{"formula": "dittmarite-type KH2CoPO5", "case": "arsenic-for-phosphorus substitution, 1/4 substitution", "xc": "DFT-PBEsol", "ΔE_sub [eV]": 3.88}
{"formula": "titanium ditelluride", "sg": "P63mc", "case": "2D form, 4-layer", "xc": "r2SCAN+D3(BJ)-ATM+SOC", "theoretical band-gap energy [eV]": 0.00, "measured": "bulk TiTe2 (P-3m1): band gap = 0 eV (metallic, no gap)"}